Task: estimate the PET-MAD-S 1.6+D3(BJ) (machine-learned potential) result for tetragonal Cd2AsAt in I-42d, No. 122.
Answer: elastic constant C44 9.51 GPa, highest zone-centre vibration of the computed cell 252.2 cm⁻¹, Poisson's ratio (Hill average) 0.395, longitudinal speed of sound in a polycrystal 2.626 km/s, transverse speed of sound in a polycrystal 1.095 km/s and elastic Debye temperature 113.5 K

Task: estimate the GLLB-SC result for tetragonal Zn4As2IBr in I-4, No. 82 (+1.6% biaxial strain in the (100) plane, other dimensions held).
Answer: calculated band gap 2.09 eV

Q: What does SevenNet-l3i5 (machine-learned potential) give for tetragonal LaCu2BiO2Te2 in P4mm, No. 99 (remark: without LO-TO splitting)?
A: The top optical phonon is 366 cm⁻¹.

Q: What does DFT-r2SCAN give for tetragonal CaCo2B2O in I4/mmm, No. 139?
A: The calculated band gap is 0.00 eV.

Q: What does evGW0@r2SCAN give for tetragonal Al6PAs5 in P-4m2, No. 115 (at 4 GPa)?
A: The calculated band gap is 1.94 eV.

Q: What does DFT-PBEsol give for tetragonal CuAgHgSnS4 in I-4, No. 82 (+1.5% biaxial strain in the (001) plane)?
A: The volume is 22.4 Å³ per atom.

Task: estimate the optB88-vdW result for tetragonal Na2BaSrAs2 in P-4m2, No. 115.
Answer: energy of mixing from NaSrAs and NaBaAs in the F-43m structure 6.379 meV/atom

Q: What does DFT-r2SCAN give for β-WP2 (remark: without LO-TO splitting)?
A: The top optical phonon is 545 cm⁻¹.
Experiment gives it a highest zone-centre phonon of 550 cm⁻¹ (single crystal, Raman scattering).